Hg3S2Se [P-3m1] (on the lattice of Pb3S2Se) was studied in DFT (PBEsol) (remark: without LO-TO splitting), where its highest zone-center phonon frequency equals 115 cm-1.
Within PET-OMat-S (machine-learned potential), Be3PbS2Se2 [No. 160] (remark: without LO-TO splitting) is found to have a highest zone-center phonon frequency of 531 cm-1.
Within DFT (r2SCAN), AlH3 [R-3c] (-2% uniaxial strain along [0001]) (remark: without LO-TO splitting) is found to have a highest zone-center phonon frequency of 2079 cm-1.
Within MACE-MPA-0 (machine-learned potential), magnesium tin nitride (MgSnN2) [No. 166] (remark: without LO-TO splitting) is found to have a highest zone-center phonon frequency of 696 cm-1.
1T-platinum diselenide (+2.4% biaxial strain in (0001), no Poisson relaxation) was studied in optB88-vdW (remark: doubtful: it relaxed to a cell whose proportions differ from the given one's by over 8%; without LO-TO splitting), where its highest zone-center phonon frequency equals 209 cm-1.
ordered Al0.25In0.75Sb [No. 215] was studied in DFT (r2SCAN) (remark: without LO-TO splitting), where its highest zone-center phonon frequency equals 291 cm-1.
Within rSCAN, antifluorite lithium telluride (+0.75% strain applied along the [001] axis) (remark: without LO-TO splitting) is found to have a highest zone-center phonon frequency of 299 cm-1.
In the lab, unstrained TiO2 (rutile, P42/mnm) shows a highest zone-centre phonon of 826 cm⁻¹ (Raman-active B2g mode). Within DFT (PBEsol), titania (TiO2) [No. 137] (using the ZrO2 cell parameters) (remark: without LO-TO splitting) is found to have a highest zone-center phonon frequency of 562 cm-1.
Ba2SrZr3O9 [No. 164] was studied in SevenNet-l3i5 (machine-learned potential) (remark: without LO-TO splitting), where its highest zone-center phonon frequency equals 792 cm-1.
Within DFT (r2SCAN), Ba2LaTaO6 [No. 148] (+4.5% isotropic strain within the (0001) plane) (remark: without LO-TO splitting) is found to have a highest zone-center phonon frequency of 733 cm-1.
Within PET-OMat-S (machine-learned potential), Hg2STe [P3m1] (+1% biaxial strain in the (0001) plane) (remark: without LO-TO splitting) is found to have a highest zone-center phonon frequency of 218 cm-1.
Within DFT (PBE), Al3P2As [No. 156] (+0.5% strain applied along the [0001] axis) (remark: without LO-TO splitting) is found to have a highest zone-center phonon frequency of 452 cm-1.
Within SevenNet-0 (machine-learned potential), ordered PbZr0.5Ti0.5O3 [No. 123] (remark: without LO-TO splitting) is found to have a highest zone-center phonon frequency of 713 cm-1.
Sc2PCl3 [No. 123] was studied in PW91 (remark: without LO-TO splitting), where its highest zone-center phonon frequency equals 269 cm-1.
Within vdW-DF-C09, lithium bismuthide (Li3Bi) [No. 194] (+0.8% strain applied along the [11-20] axis) (remark: without LO-TO splitting) is found to have a highest zone-center phonon frequency of 414 cm-1.
In experiments on unstrained SiC (3-layer polytype, F-43m), the highest zone-centre phonon is 795 cm⁻¹ (Raman). silicon carbide (SiC) [No. 187] (+2.4% isotropic strain within the (0001) plane) was studied in rev-vdW-DF2 (remark: without LO-TO splitting), where its highest zone-center phonon frequency equals 910 cm-1.